DFT results

At the PBE level, PtAg3 (space group Pnnm) shows a density of 12.61 g cm⁻³, a mean nearest-neighbour distance of 2.857 Å, an a-axis lattice constant of 5.023 Å, a b of 9.523 Å, a c lattice constant of 2.857 Å and an average distance from the Pt site to its 12 nearest neighbors of 2.887 Å.

Measurements on SiC (6H, P63mc) find a density of 3.217 g/cm³ (X-ray). According to PBEsol, SiC (silicon carbide) (space group P63/mmc) has a density of 3.987 g cm⁻³, a mean nearest-neighbour distance of 2.029 Å, an a-axis lattice constant of 2.853 Å, a c lattice constant of 4.737 Å and a min. NN distance for Si of 2.029 Å.

According to r2SCAN+D3(BJ), PtSTe (space group R3m) has a density of 9.067 g cm⁻³, a mean nearest-neighbour distance of 2.582 Å, an a-axis lattice constant of 3.760 Å, a c lattice constant of 15.92 Å and an average distance from the Pt site to its 6 nearest neighbors of 2.591 Å.

At the rev-vdW-DF2 level, Pb3GeO4 (space group Cm) shows a density of 8.166 g cm⁻³, a mean nearest-neighbour distance of 2.159 Å, an a-axis lattice constant of 5.675 Å, a b of 5.642 Å, a c lattice constant of 9.631 Å and a cell angle beta (conventional cell) of 90.49 degrees.

According to PBEsol, NiRu2 (space group I4/mmm) has a density of 11.56 g cm⁻³, a mean nearest-neighbour distance of 2.590 Å, an a-axis lattice constant of 2.634 Å, a c lattice constant of 10.80 Å and an average distance from the Ru site to its 12 nearest neighbors of 2.605 Å.

As measured, LiIn (Fd-3m) has a density of 5.158 g/cm³ (single crystal, 293 K). At the PBEsol level, LiIn (space group Pm-3m) shows a density of 5.382 g cm⁻³, a mean nearest-neighbour distance of 2.900 Å, an a-axis lattice constant of 3.349 Å and an average distance from the Li site to its 8 nearest neighbors of 2.900 Å.

As measured, InSb (F-43m) has a density of 5.789 g/cm³ (single crystal, 293 K). As measured, InSb (P63mc) has a = 4.571, c = 7.522 Å (nanostructure, X-ray diffraction). At the PBEsol level, wurtzite indium(III) antimonide shows a density of 5.669 g cm⁻³, a mean nearest-neighbour distance of 2.821 Å, an a-axis lattice constant of 4.599 Å, a c lattice constant of 7.566 Å and an average distance from the Sb site to its 4 nearest neighbors of 2.823 Å.

According to PBEsol, ScTi6W (space group P-6m2) has a density of 6.294 g cm⁻³, a mean nearest-neighbour distance of 2.842 Å, an a-axis lattice constant of 5.799 Å, a c lattice constant of 4.675 Å and an average distance from the W site to its 12 nearest neighbors of 2.878 Å.

According to PBEsol, Pt3Li (space group Pm-3m) has a density of 17.55 g cm⁻³, a mean nearest-neighbour distance of 2.706 Å, an a-axis lattice constant of 3.827 Å and an average distance from the Li site to its 12 nearest neighbors of 2.706 Å.

In experiments on AlN (F-43m), a = 4.38 Å (zincblende, metastable polytype). In experiments on AlN (2H, P63mc), the density is 3.26 g/cm³. According to LDA, AlN (space group F-43m) has a density of 3.306 g cm⁻³, a mean nearest-neighbour distance of 1.884 Å, an a-axis lattice constant of 4.351 Å and a min. NN distance for Al of 1.884 Å.

According to rVV10, CdSb4Te7 (space group P-3m1) has a density of 6.204 g cm⁻³, a mean nearest-neighbour distance of 3.078 Å, an a-axis lattice constant of 4.412 Å, a c lattice constant of 23.70 Å and an average distance from the Cd site to its 6 nearest neighbors of 3.069 Å.

At the PBEsol level, Pb2CGe (space group R3m) shows a density of 9.797 g cm⁻³, a mean nearest-neighbour distance of 2.316 Å, an a-axis lattice constant of 3.291 Å, a c lattice constant of 27.06 Å and an average distance from the Pb site to the atoms in its nearest-neighbour shell of 3.036 Å.

At the PBEsol level, TaSbSe5 (space group I4mm) shows a density of 3.706 g cm⁻³, a mean nearest-neighbour distance of 2.487 Å, an a-axis lattice constant of 6.499 Å, a c lattice constant of 14.80 Å and an average distance from the Se site to its 2 nearest neighbors of 2.624 Å.

Measurements on Sc6FeTe2 (P-62m) find a = 7.683 Å (polycrystal, 295 K, powder X-ray diffraction). According to PBEsol, Sc6FeTe2 (space group P-62m) has a density of 5.132 g cm⁻³, a mean nearest-neighbour distance of 2.791 Å, an a-axis lattice constant of 7.620 Å, a c lattice constant of 3.737 Å and an average distance from the Fe site to its 6 nearest neighbors of 2.579 Å.

According to PBEsol, TiAlCu2 (space group P4mm) has a density of 6.243 g cm⁻³, a mean nearest-neighbour distance of 2.529 Å, an a-axis lattice constant of 2.893 Å, a c lattice constant of 6.419 Å and an average distance from the Al site to its 10 nearest neighbors of 2.701 Å.

According to PBEsol, Cs2CuF6 (space group Fm-3m) (-4.5% biaxial strain in the (001) plane) has a density of 4.366 g cm⁻³ and a mean nearest-neighbour distance of 2.099 Å.

According to PBEsol, Cu5Sn (space group P-6m2) has a density of 8.690 g cm⁻³, a mean nearest-neighbour distance of 2.544 Å, an a-axis lattice constant of 2.815 Å, a c lattice constant of 12.15 Å and an average distance from the Sn site to its 12 nearest neighbors of 2.817 Å.

According to r2SCAN, In2AsSb (space group Pmm2) has a density of 5.568 g cm⁻³, a mean nearest-neighbour distance of 2.723 Å, an a-axis lattice constant of 4.485 Å, a b of 4.485 Å, a c lattice constant of 18.96 Å and an average distance from the In site to its 4 nearest neighbors of 2.745 Å.

According to PBEsol, BaNa2S2 (space group P-3m1) has a density of 3.101 g cm⁻³, a mean nearest-neighbour distance of 2.878 Å, an a-axis lattice constant of 4.548 Å, a c lattice constant of 7.398 Å and an average distance from the Na site to its 4 nearest neighbors of 2.811 Å.

According to PBEsol, PbSb (space group P-6m2) has a density of 9.776 g cm⁻³, a mean nearest-neighbour distance of 3.335 Å, an a-axis lattice constant of 3.335 Å, a c lattice constant of 5.801 Å and an average distance from the Sb site to its 12 nearest neighbors of 3.408 Å.

As measured, BiTeI (P3m1) has a density of 6.91 g/cm³ (experimental density). According to PBE+D3(BJ), BiTeI (space group P21/c) has a density of 6.719 g cm⁻³, a mean nearest-neighbour distance of 3.003 Å, an a-axis lattice constant of 7.394 Å, a b of 8.708 Å, a c lattice constant of 7.619 Å and a cell angle beta (conventional cell) of 110.9 degrees.

At the PBE level, Ta3V3Sb2 (space group Pmm2) shows a density of 11.48 g cm⁻³, a mean nearest-neighbour distance of 2.616 Å, an a-axis lattice constant of 5.084 Å, a b of 5.223 Å, a c lattice constant of 5.114 Å and an average distance from the V site to its 14 nearest neighbors of 2.992 Å.

In the lab, GeO2 (P41212) shows a = 4.99, c = 7.06 Å (α-cristobalite type). In the lab, GeO2 (tetragonal, P42/mnm) shows a density of 6.229 g/cm³. At the PBEsol level, cristobalite-type germania (space group P41212) shows a density of 3.893 g cm⁻³, a mean nearest-neighbour distance of 1.754 Å, an a-axis lattice constant of 4.983 Å, a c lattice constant of 7.190 Å and an average distance from the Ge site to its 4 nearest neighbors of 1.756 Å.

At the PBEsol level, Ga3Ge (space group C2/m) shows a density of 6.420 g cm⁻³, a mean nearest-neighbour distance of 2.668 Å, an a-axis lattice constant of 10.56 Å, a b of 10.16 Å, a c lattice constant of 2.749 Å and a cell angle beta (conventional cell) of 98.69 degrees.